| crystal | space group | case | theory | remark | result | experiment |
|---|---|---|---|---|---|---|
| cadmium(II) iodide | - | two-dimensional structure | PBEsol | - | mean distance to the nearest neighbour 2.975 Å; height between the outermost atoms 3.416 Å; lattice constant a 4.220 Å; mean distance from the Cd site to its 6 nearest neighbours 2.975 Å | - |
| Hg4CdTe5 | I-4m2, #119 | +1.5% biaxial strain in the (100) plane | PBE | - | energy relative to the unstrained cell 2.860 meV/atom; mean in-plane stress, positive in tension 0.859 GPa | - |
| MgPbS2 | P3m1, #156 | - | r²SCAN | - | density 4.359 g/cm³; mean distance to the nearest neighbour 2.544 Å; lattice constant a 4.081 Å; lattice constant c 7.809 Å; mean distance from the Mg site to its 4 nearest neighbours 2.470 Å | - |
| vanadium dioxide(B) | - | -3% uniaxial strain along [100] | vdW-DF-cx | - | density of states within about 0.4 eV of the Fermi level 0.412 states/eV per atom; spin polarisation near the Fermi level 80.71 %; largest spin moment on one atom 1.114 μB | - |
| W3Ta2CN4 | Amm2, #38 | - | PBEsol | - | energy of formation -0.7 eV per atom | - |
| SnMg7 | P-6m2, #187 | - | LAK | doubtful: it includes the strain energy of another functional's geometry | energy of formation 0.0 eV per atom | - |
| SnGeO2S2 | Cmmm | - | revPBE+D3(BJ) | - | volume 16 Å³ per atom | - |
| GaInN2 | P-4m2 | at 1.5 GPa | r2SCAN0 | - | calculated smallest direct gap 2.385 eV | In0.5Ga0.5N (alloy, wurtzite, P63mc): band gap 1.75 eV (film, 295 K, optical absorption) |
| Ba3SrMo4O16 | P1 | +0.75% biaxial strain in the (010) plane | r²SCAN | - | lattice constant a 5.606 Å; lattice constant b 7.392 Å; lattice constant c 10.89 Å; density 4.820 g/cm³; mean distance to the nearest neighbour 1.926 Å; shortest distance from Sr to its first shell of neighbours 2.642 Å | - |
| HfTiSn3S5Se5 | P3m1 | -0.75% biaxial strain in the (0001) plane | PBE+D3(BJ) | - | volume 23 Å³ per atom | - |
| Ni2FeMo | Pmmm, #47 | +2% biaxial strain in the (001) plane | PBEsol | - | longest distance from Fe to its first shell of neighbours 2.594 Å; strain normal to the (001) plane -1.208 % | - |
| Ni2Fe3 | P4/mmm, #123 | - | PBE | - | lattice constant a 2.496 Å; lattice constant c 18.29 Å; density 8.305 g/cm³; mean distance to the nearest neighbour 2.496 Å; shortest distance from Ni to its first shell of neighbours 2.496 Å; longest distance from Ni to its first shell of neighbours 2.523 Å | - |
| Co3CrSi4 | R3, #146 | - | r²SCAN | - | net moment 0.4 μB per atom | - |
| Ni3FeHf2 | P6_3/mmc, #194 | - | PBE | - | largest spin moment on one atom 0.290 μB | - |
| TiSiC2 | P3m1, #156 | - | r²SCAN | - | hole mass (harmonic mean over directions) 0.670 m_e | - |
| hexagonal close-packed ruthenium metal | - | -2.4% biaxial strain in the (10-10) plane, other dimensions held | revPBE | - | density of states within about 0.2 eV of the Fermi level 0.758 states/eV per atom; mean Fermi velocity 7.082 10⁵ m/s | - |
| hcp cobalt | - | -0.8% biaxial strain in the (0001) plane | MEAM (force field) | - | volume 11 Å³ per atom | unstrained Co (P63/mmc): volume 11.07 Å³/atom (diffraction) |
| ZrGeSi2O8 | P2/m, #10 | +2% biaxial strain in the (100) plane | PBE | - | mean electron mass 0.61 electron masses | - |
| InS | P-6m2 | +1.5% biaxial strain in the (0001) plane | PBE+D3(BJ) | - | energy relative to the unstrained cell 2.735 meV/atom; mean in-plane stress, positive in tension 1.301 GPa | - |
| B3 aluminum antimonide | - | -0.8% uniaxial strain along [110] | r²SCAN | - | energy relative to the unstrained cell 0.510 meV/atom; uniaxial stress, positive in tension -0.697 GPa | - |
| hafnium orthosilicate | Ima2, #46 | - | PBE | - | density 2.925 g/cm³; mean distance to the nearest neighbour 1.731 Å; lattice constant a 5.595 Å; lattice constant b 10.11 Å; mean distance from the Hf site to its 4 nearest neighbours 1.942 Å | HfSiO4 (hafnon (zircon type), I41/amd): density 6.97 g/cm³ |
| MnPbCl6 | R3 | - | rev-vdW-DF2 | - | density 3.859 g/cm³; mean distance to the nearest neighbour 2.351 Å; lattice constant a 6.660 Å; lattice constant c 15.96 Å; mean distance from the Pb site to its 6 nearest neighbours 2.902 Å | - |
| rhombohedral potassium niobium oxide | - | - | r²SCAN | doubtful | mean distance to the nearest neighbour 2.067 Å | - |
| ReFe2Si | Fm-3m | - | PBEsol | without LO-TO splitting | top optical phonon 302 cm⁻¹ | - |